Simulation summary

hybrid DFT (HSE06) gives AuAgS4 (space group P2/c) a lattice constant a of 8.042 Å, a lattice constant b of 4.385 Å, a lattice constant c of 8.565 Å, a density of 5.610 g/cm³, a mean distance to the nearest neighbour of 2.182 Å and a β of the conventional cell of 121.9 °.
DFT (r2SCAN) gives Lu at the Sc position in Sc3Pd2In4 (space group P3) (1 out of 9) a lattice constant a of 7.724 Å, a lattice constant c of 3.582 Å, a mean distance from the doped site to its 13 nearest neighbours of 3.218 Å and a change in volume per atom of 0.759 %.
DFT (r2SCAN) gives Bi substituting for Te (site 2 of 3) in Mg3Cd2ZnTe6 (space group P-4m2) (1 in 24) a lattice constant a of 4.545 Å, a lattice constant c of 19.48 Å, a mean distance from the doped site to its 4 nearest neighbours of 2.873 Å and a change in volume per atom of 0.360 %.
DFT (r2SCAN) gives Ti at the Nb position in NbW3Mo2C3 (space group P3m1) (1 out of 4) a lattice constant a of 3.064 Å, a lattice constant c of 14.03 Å, a mean distance from the doped site to its 3 nearest neighbours of 2.121 Å and a change in volume per atom of -0.432 %.
r2SCAN+D3(BJ) predicts that Sr2CoO2Br2 (space group I4/mmm) has a lattice constant a of 4.053 Å and a lattice constant c of 16.46 Å. Experiment gives Sr2CoO2Br2 (I4/mmm) a = 4.089, c = 16.408 Å (powder X-ray diffraction).
hybrid DFT (HSE06) predicts that N at the O position (site 1 of 3) in K2S2O5 (space group P2_1/m) (1 out of 20) has a lattice constant a of 7.058 Å, a lattice constant b of 6.174 Å, a lattice constant c of 7.735 Å, a mean distance from the doped site to its nearest neighbour of 1.456 Å and a change in volume per atom of 0.976 %.
r2SCAN+rVV10 gives vanadium at the Ta position (site 2 of 2) in HfZrTa2Se8 (space group Cm) (1 out of 4) a lattice constant a of 25.51 Å, a lattice constant b of 3.636 Å, a lattice constant c of 6.311 Å, a mean distance from the doped site to its 6 nearest neighbours of 2.586 Å and a change in volume per atom of 0.515 %.
DFT (r2SCAN) predicts that Zn substituting for In in InGaAlN3 (space group Cc) (1 in 6) has a lattice constant a of 9.792 Å, a lattice constant b of 5.638 Å, a lattice constant c of 5.256 Å, a mean distance from the doped site to its 4 nearest neighbours of 2.079 Å and a change in volume per atom of -1.182 %.
DFT (r2SCAN) predicts that Pb substituting for Al in Hf2ZrAl (space group P4/mmm) (1 in 8) has a lattice constant a of 4.356 Å, a lattice constant c of 4.359 Å, a mean distance from the doped site to its 12 nearest neighbours of 3.134 Å and a change in volume per atom of 1.189 %.
DFT (r2SCAN) gives Sn at the Al position (12-fold site) in Ir5Al6 (space group C2/m) (1 out of 18) a lattice constant a of 7.244 Å, a lattice constant b of 12.78 Å, a lattice constant c of 4.236 Å, a mean distance from the doped site to its 12 nearest neighbours of 2.836 Å and a change in volume per atom of 1.364 %.
DFT (r2SCAN) predicts that Se at the O position (site 2 of 3) in BaWO4 (space group P2_1/m) (1 out of 16) has a lattice constant a of 4.546 Å, a lattice constant b of 5.614 Å, a lattice constant c of 7.765 Å, a mean distance from the doped site to its nearest neighbour of 2.393 Å and a change in volume per atom of 6.595 %.
hybrid DFT (HSE06) gives BaSrCrO4 (space group P2_1/m) a lattice constant a of 5.908 Å, a lattice constant b of 5.932 Å, a lattice constant c of 7.209 Å, a density of 4.730 g/cm³, a mean distance to the nearest neighbour of 1.990 Å and a β of the conventional cell of 108.7 °.
DFT (r2SCAN) predicts that Al at the Zn position (site 1 of 2) in La5Zn3 (space group P4/mmm) (1 out of 12) has a lattice constant a of 3.847 Å, a lattice constant c of 15.60 Å, a mean distance from the doped site to its 8 nearest neighbours of 3.240 Å and a change in volume per atom of 0.013 %.
DFT (r2SCAN) gives BeCdSe2 (space group I-42d) a lattice constant a of 5.737 Å and a lattice constant c of 10.82 Å.
DFT (r2SCAN) predicts that Ru4FeAl5 (space group P4/mmm) has a lattice constant a of 3.023 Å and a lattice constant c of 14.44 Å.
DFT (r2SCAN) gives ZnIn2S2Se2 (space group P1) a lattice constant a of 5.600 Å, a lattice constant b of 5.647 Å and a lattice constant c of 6.927 Å.
DFT (r2SCAN) predicts that SrTaNO2 (space group Pmc2_1) has a lattice constant a of 3.980 Å, a lattice constant b of 5.785 Å, a lattice constant c of 5.776 Å, a density of 7.856 g/cm³, a mean distance to the nearest neighbour of 2.093 Å and a mean distance from Sr to its 12 nearest neighbours of 2.870 Å.
DFT (r2SCAN) gives Bi substituting for S (4-fold site) in AgAlS2 (space group P3m1) (5.56% Bi) a lattice constant a of 3.549 Å, a lattice constant c of 6.974 Å, a mean distance from the doped site to its 4 nearest neighbours of 2.675 Å and a change in volume per atom of 3.650 %.
DFT (r2SCAN) predicts that Ti5Ru6Al (space group Immm) has a lattice constant a of 4.313 Å, a lattice constant b of 6.112 Å, a lattice constant c of 12.95 Å, a density of 8.491 g/cm³, a mean distance to the nearest neighbour of 2.619 Å and a shortest distance between two atoms of 2.600 Å.
DFT (r2SCAN) predicts that Ru at the Cd position in chalcopyrite CdGeAs2 (space group I-42d) (1 out of 10) has a lattice constant a of 5.942 Å, a lattice constant c of 11.35 Å, a mean distance from the doped site to its 4 nearest neighbours of 2.367 Å and a change in volume per atom of -0.821 %.
DFT (PBEsol) predicts that tetragonal spinel ZnV2O4 has a lattice constant a of 5.840 Å and a lattice constant c of 8.378 Å. In the lab, ZnV2O4 (I41/amd) shows a = 5.953, c = 8.374 Å (1.8 K, neutron powder diffraction).
DFT (r2SCAN) predicts that Mg2Zn3SSe4 (space group R3m) has a lattice constant a of 4.035 Å, a lattice constant c of 49.81 Å, a density of 4.203 g/cm³, a mean distance to the nearest neighbour of 2.447 Å and a shortest distance between two atoms of 2.333 Å.
DFT (r2SCAN) predicts that Zn at the Mg position in MgYIn (space group P-62m) (16.7% Zn-doped) has a lattice constant a of 7.443 Å, a lattice constant c of 4.655 Å, a mean distance from the doped site to its 12 nearest neighbours of 3.237 Å and a change in volume per atom of -1.956 %.
DFT (r2SCAN) gives Cl substituting for N in wurtzite GaN (space group P63mc) (25% Cl) a lattice constant a of 3.184 Å, a lattice constant c of 6.576 Å, a mean distance from the doped site to its 4 nearest neighbours of 2.935 Å and a change in volume per atom of 26.96 %.
DFT (PBEsol) gives Bi at the In position in In2AlTe4 (space group I-42m) (1 out of 8) a lattice constant a of 7.089 Å, a lattice constant c of 9.373 Å and a mean distance from the doped site to its 4 nearest neighbours of 3.082 Å.
DFT (r2SCAN) gives InAg6Al (space group P4/mmm) a lattice constant a of 5.881 Å, a lattice constant c of 4.052 Å, a density of 9.348 g/cm³, a mean distance to the nearest neighbour of 2.875 Å and a mean distance from Al to its 12 nearest neighbours of 2.885 Å.
DFT (r2SCAN) gives Zn2In3 (space group P6_3/mmc) a lattice constant a of 4.486 Å and a lattice constant c of 12.90 Å.
DFT (r2SCAN) predicts that Se at the Sb position (site 2 of 2) in Y6As2Sb3Bi (space group P-1) (1 out of 12) has a lattice constant a of 4.295 Å, a lattice constant b of 8.623 Å, a lattice constant c of 9.616 Å, a mean distance from the doped site to its 6 nearest neighbours of 3.079 Å and a change in volume per atom of -0.787 %.
DFT (r2SCAN) gives P at the S position in AuCu2GaS4 (space group I-42m) (1 out of 16) a lattice constant a of 5.404 Å, a lattice constant c of 10.47 Å, a mean distance from the doped site to its 4 nearest neighbours of 2.292 Å and a change in volume per atom of -0.009 %.
DFT (r2SCAN) predicts that CaRhNiSi2 (space group I-4m2) has a lattice constant a of 3.984 Å, a lattice constant c of 9.978 Å, a density of 5.407 g/cm³, a mean distance to the nearest neighbour of 2.496 Å and a shortest distance between two atoms of 2.349 Å.
DFT (r2SCAN) predicts that Zr substituting for Pb in tetragonal PbTiO3 (space group P4mm) (1 in 8) has a lattice constant a of 3.823 Å, a lattice constant c of 4.503 Å, a mean distance from the doped site to its 8 nearest neighbours of 2.271 Å and a change in volume per atom of -0.668 %.
DFT (r2SCAN) predicts that Sn substituting for Si (site 2 of 2) in Ge4Si (space group Cm) (1 in 6) has a lattice constant a of 13.27 Å, a lattice constant b of 4.003 Å, a lattice constant c of 9.801 Å, a mean distance from the doped site to its 4 nearest neighbours of 2.593 Å and a change in volume per atom of 2.045 %.